{"compound": "Cd4Se3Te", "space_group": "#156", "method": "r²SCAN", "remark": "without LO-TO splitting", "highest phonon wavenumber at q = 0 (without LO–TO splitting) [cm-1]": 193}
{"compound": "tungstenite (WS2)", "space_group": "#194", "method": "GFN1-xTB (tight binding)", "remark": "doubtful: it relaxed to a cell whose proportions differ from the given one's by over 8%; without LO-TO splitting", "highest phonon wavenumber at q = 0 (without LO–TO splitting) [cm-1]": 450, "expt.": "highest zone-centre phonon = 438 cm⁻¹ (at 300 K, by infrared reflectance, on a pressed pellet)"}
{"compound": "TlGaTe2", "space_group": "#140", "method": "r²SCAN", "remark": "without LO-TO splitting", "highest phonon wavenumber at q = 0 (without LO–TO splitting) [cm-1]": 228}
{"compound": "RuFe3Si4", "space_group": "#146", "system": "under biaxial strain of +1% in the (0001) plane, other dimensions fixed", "method": "GGA-PBEsol", "remark": "without LO-TO splitting", "highest phonon wavenumber at q = 0 (without LO–TO splitting) [cm-1]": 468}
{"compound": "ZrSnS4", "space_group": "P-3m1", "method": "rVV10", "remark": "without LO-TO splitting", "highest phonon wavenumber at q = 0 (without LO–TO splitting) [cm-1]": 334}
{"compound": "Fe2PtNi", "space_group": "P4mm", "method": "MACE-MPA-0 (machine-learned potential)", "remark": "without LO-TO splitting", "highest phonon wavenumber at q = 0 (without LO–TO splitting) [cm-1]": 244}
{"compound": "LaYNi2O6", "space_group": "P4/mmm", "method": "SevenNet-0 (machine-learned potential)", "remark": "without LO-TO splitting", "highest phonon wavenumber at q = 0 (without LO–TO splitting) [cm-1]": 553}
{"compound": "LuGa3Te4", "space_group": "I422", "method": "PET-OMat-S (machine-learned potential)", "remark": "without LO-TO splitting", "highest phonon wavenumber at q = 0 (without LO–TO splitting) [cm-1]": 167}